GaAl2As3 [P3m1], +1.6% uniaxial strain along [1-100], other dimensions held | GGA-PBEsol (remark: doubtful) | total (electronic + ionic) dielectric constant 13
aluminium nitride | r²SCAN+D3(BJ) | total (electronic + ionic) dielectric constant 8 [experiment: static permittivity = 9.1 (hexagonal)]
C8 Si7 Sn1 [Pm] | r²SCAN | total (electronic + ionic) dielectric constant 10
rubidium hexafluoroantimonate [R-3] | GGA-PBEsol | total (electronic + ionic) dielectric constant 6
LN [R3m] | GGA-PBE | total (electronic + ionic) dielectric constant 24 [experiment: LiNbO3 (R3c): static permittivity = 28 (single crystal, along polar axis)]
strontium copper oxide SrCu2O2 [I4_1/amd], (001) biaxial strain, ε = -1.6% | GGA-PBE | total (electronic + ionic) dielectric constant 14
Al3 As1 P2 [P3m1], uniaxial [0001] strain of +1%, laterally clamped | GGA-PBE | total (electronic + ionic) dielectric constant 11
hexagonal delafossite ScCuO2, (0001) in-plane biaxial strain of +1.6%, no out-of-plane cell relaxation | GGA-PBE | total (electronic + ionic) dielectric constant 16
Cd1 S3 Se1 Zn3 [Pm], (001) biaxial strain, ε = +1.5% | GGA-PBEsol | total (electronic + ionic) dielectric constant 10
S1 Se1 Zn2 [P-4m2], uniaxially strained by -1.2% along [001] | GGA-PBE | total (electronic + ionic) dielectric constant 10
sodium gallium selenide NaGaSe2 [I-42d] | GGA-PBEsol | total (electronic + ionic) dielectric constant 9
magnesium zinc oxide MgZnO2 [P3m1] | GGA-PBE | total (electronic + ionic) dielectric constant 8
strontium hafnium oxide [Imma] | GGA-PBEsol | total (electronic + ionic) dielectric constant 32 [experiment: SrHfO3 (orthorhombic perovskite, Pnma): static permittivity = 26.2 (300 K, parallel-plate capacitance)]
MgHgF4 [Cmmm], +1.6% biaxial strain in the (100) plane, other dimensions held | GGA-PBE | total (electronic + ionic) dielectric constant 8
layered lithium niobite, (0001) biaxial strain, ε = -0.5% | GGA-PBE | total (electronic + ionic) dielectric constant 15
alpha-trisilicon tetranitride, (10-10) biaxial strain, ε = -0.5% | GGA-PBEsol | total (electronic + ionic) dielectric constant 8 [experiment: unstrained Si3N4 (α, P31c): static permittivity = 7.68 (CVD, at 35 GHz, density 3.15 g/cm3)]